Computed values

orthorhombic W$_{3}$NbC$_{4}$ (space group Cmm2, no. 35) by DFT (PBEsol) (remark: without LO-TO splitting) -> top zone-centre optical mode 674 cm-1
tetragonal Ti$_{3}$Se$_{2}$ (space group I4/mmm, no. 139), constrained to the Hf$_{3}$Se$_{2}$ lattice by HISS -> density of states within about 0.2 eV of the Fermi energy 0.485 states/eV per atom
pyrochlore Lu$_{2}$Ti$_{2}$O$_{7}$ by WC -> theoretical direct gap E$_{g}$,dir 2.640 eV
Ba3Ca3Bi2SbH3 (space group R32) by hybrid DFT (HSE06) -> D$_{calc}$ 5.093 g/cm^3, mean nearest-neighbour distance 2.734 Å, lattice parameter along the a axis 9.070 Å, cell length c 14.76 Å, mean separation ⟨d⟩ between bismuth and its 3 closest neighbors 3.035 Å, mean separation ⟨d⟩ between antimony and its 3 closest neighbors 2.999 Å
Fe2AlSi (space group P4/mmm), -3.6% biaxial strain in the (100) plane by GW (G₀W₀@PBEsol) -> theoretical band gap 0.00 eV
AgCuGa2SSeTe2 (space group P1) by HISS -> m$_{h}$* (harmonic average over directions) 0.291 m₀, VRH shear modulus G 24.75 GPa, E$_{Hill}$ 64.74 GPa, frequency of the highest optical mode at Γ in the computed cell 334.3 cm-1, excess enthalpy over a mechanical mixture of C2 AgCuGa$_{2}$Se$_{2}$Te$_{2}$ and C2 AgCuGa$_{2}$S$_{2}$Te$_{2}$ -0.808 meV/atom, Poisson's ratio (Hill) 0.308
trigonal Pt$_{3}$Se$_{4}$Te$_{2}$ (space group P3m1, no. 156), uniaxial [11$\bar{2}$0] strain of +1.6% by rVV10 (remark: without LO-TO splitting) -> top zone-centre optical mode 195 cm-1
Sr2MnO4 (space group I4/mmm), +1.2% biaxial strain in the (100) plane by hybrid DFT (HSE06) (remark: not the ground state) -> largest on-site spin moment 2.663 μB, strain energy E$_{s}$ 3.216 meV/atom, average in-plane stress (tensile positive) 3.295 GPa; vs observed: unstrained Sr2MnO4 (K2NiF4 type, I4/mmm): ordered moment = 2.42 μB (for Mn, along c, neutron diffraction)
monoclinic LaYO$_{4}$ (space group Cm, no. 8), constrained to the LuYO$_{4}$ lattice by vdW-DF-cx -> theoretical band gap 3.51 eV
monoclinic Ca$_{2}$Pd$_{2}$Zn (space group C2/m, no. 12) by DFT (LDA) -> density of states within about 0.4 eV of the Fermi energy 0.405 states/eV per atom
beta-TeO$_{3}$, +0.8% equibiaxial strain in (10$\bar{1}$0) by PET-MAD-S 1.6 (machine-learned potential) -> volume per atom 11.7 Å³ per atom; vs observed: unstrained TeO3 (R-3c): volume = 11.27 Å³/atom (diffraction)
Co3Al (space group Fm-3m) by DFT (LDA) -> lowest optical-branch frequency at the BZ center (negative for an imaginary mode) 237.9 cm-1